First-principles data

In experiments on bulk SiC (cubic, F-43m), the smallest direct gap is 6.0 eV (300 K). We ran GGA-PBEsol on the (10-10) surface of 2H-SiC (P63mc) (10.7 Å film, hydrogen-capped) and found that its calculated E$_{g}$ (direct) is 2.907 eV.
In experiments on bulk InGaS3 (P61), the band gap is 2.73 eV (imaging spectroscopic ellipsometry). When the (10$\bar{1}$0) facet of indium gallium sulfide InGaS$_{3}$ (R32, #155) (slab thickness = 7.4 Å) is calculated with HSE06@PBE, the calculated E$_{g}$ (direct) is 2.251 eV.
Measurements on CdSe (F-43m) find a band gap of 1.7 eV (zincblende, 300 K). When sphalerite-type CdSe is calculated with HSEsol, the calculated E$_{g}$ (direct) is 1.319 eV.
We ran GGA-PBE on SiGe (100) (Pmna, #53) (slab thickness 7.9 Å, H-passivated) and found that its calculated E$_{g}$ (direct) is 1.166 eV.
We ran GGA-PBE on the (100) surface of HfZrO4 (Pmmn) (7.1 Å film) and found that its calculated E$_{g}$ (direct) is 3.653 eV.
We ran HSE06@PBE on SnSiO$_{4}$ (I$\bar{4}$, #82) and found that its calculated E$_{g}$ (direct) is 5.356 eV.
When MoSTe (Cm, #8) is calculated with DFT-LDA, the calculated E$_{g}$ (direct) is 0.970 eV.
When BiCuSeO (P4/nmm) is calculated with r2SCAN meta-GGA, the calculated E$_{g}$ (direct) is 0.589 eV.
We ran HSE06@PBE on Cd2SSe (P3m1) and found that its calculated E$_{g}$ (direct) is 1.471 eV.
Experiment gives AlN (P63mc) a band gap of 6.2 eV (wurtzite, 300 K, direct). When wurtzite AlN (P63mc) is calculated with PBE0@PBE, the calculated E$_{g}$ (direct) is 6.182 eV.
When a sheet of lead tin oxide PbSnO$_{2}$ (P4mm, #99) (2L) is calculated with PBE0@PBE, the calculated E$_{g}$ (direct) is 2.772 eV.
In experiments on bulk HfO2 (phase not stated), the smallest direct gap is 5.9 eV. When t-HfO$_{2}$ (100) (slab thickness = 10.7 Å) is calculated with HSE06@PBE, the calculated E$_{g}$ (direct) is 5.471 eV.